DFT results

cubic AlB (Im-3, #204) by DFT-r2SCAN → average volume per atom 15.2 A^3/atom
monoclinic Cs2Cd3S6 (C2/c, #15) by DFT-HSE06 → calculated Eg (direct) 2.84 eV, calculated band-gap energy (incl. SOC) 2.84 eV
YInW2N6 (Pbca) by r2SCAN+rVV10 → ΔHf -0.76 eV per atom
ZnBe2Si3N6 (Cm) by DFT-r2SCAN → average volume per atom 9.0 A^3/atom
orthorhombic SrFeO(BO3) (Pnma, #62) by r2SCAN+U → bulk modulus K 111 GPa
rhombohedral Li2Bi4Se7 (R-3m, #166) by r2SCAN+D4 → bulk modulus K 29 GPa
monoclinic ScMoO2 (C2/c, #15) by r2SCAN+U → average volume per atom 14.0 A^3/atom
LiMgHf2Ir2AlSn (R3m) by DFT-HSE06 → calculated band gap 1.88 eV
orthorhombic TlPb2BiO4 (Pmn21, #31), light: 405, lifetime: 1, gap: HSE06, bands: semilocal by HSE06, with r2SCAN's spin-orbit correction → calculated absorber band gap in the cell 2.71 eV
triclinic Mo5Si2 (P-1, #2) by DFT-r2SCAN → calculated density 8.73 g/cm3, ΔE vs. competing phases 61 meV atom⁻¹, E_coh per atom 5.64 eV per atom, DOS at the Fermi level 0.46 per eV per atom
orthorhombic CuFe5N4 (Pmm2, #25) by DFT-r2SCAN → average volume per atom 11.1 A^3/atom
tetragonal Mn3Si (I4/mmm, #139) by DFT-r2SCAN → average volume per atom 12.0 A^3/atom [measured: Mn3Si (Fm-3m): volume = 11.71 Å³/atom (diffraction)]
hexagonal V2MoSe6 (P63/mmc, #194) by r2SCAN+rVV10 (remark: the magnetic order is undecided) → magnetization M 0.24 Bohr magnetons per atom
spherocobaltite (CoCO3) by r2SCAN+U → calculated density 4.22 g/cm3, ΔE vs. competing phases -152 meV atom⁻¹ [measured: density = 4.13 g/cm³ (given as relative density)]
trigonal NbVS3 (P321, #150) by r2SCAN+rVV10 → calculated density 4.65 g/cm3, ΔE vs. competing phases 12 meV atom⁻¹, E_coh per atom 5.55 eV per atom
tetragonal MgPdW2O8 (P42/mmc, #131) by DFT-r2SCAN → magnetization M 0.00 Bohr magnetons per atom
tetragonal AgZnBSe3 (I-4, #82) by r2SCAN+rVV10 → magnetization M 0.00 Bohr magnetons per atom
trigonal Fe3BeSi2 (P-3m1, #164) by DFT-r2SCAN → bulk modulus K 230 GPa
monoclinic NaSr2TcO6 (P21/c, #14) by DD-r2SCANH with spin-orbit coupling → calculated band gap 3.30 eV
Sr2NiGa5Si (Pmma) by DFT-r2SCAN → calculated density 5.40 g/cm3, ΔE vs. competing phases 43 meV atom⁻¹, E_coh per atom 3.51 eV per atom, DOS at the Fermi level 0.33 per eV per atom
triclinic Li2CoMn7Fe2W4O24 (P1, #1) by r2SCAN+U (remark: the magnetic order is undecided) → magnetization M 0.70 Bohr magnetons per atom
triclinic FePdSbO5 (P-1, #2) by r2SCAN+U+rVV10 → calculated Eg (direct) 1.02 eV
ScIrO4 (P21/c) by a test of r2SCAN's magnetic order (no splitting calculated) (remark: not an altermagnet) → average altermagnetic spin splitting (HSE06) 0.000 eV
triclinic Ga2Sn2O3 (P-1, #2) by r2SCAN+rVV10 → ΔHf -1.48 eV per atom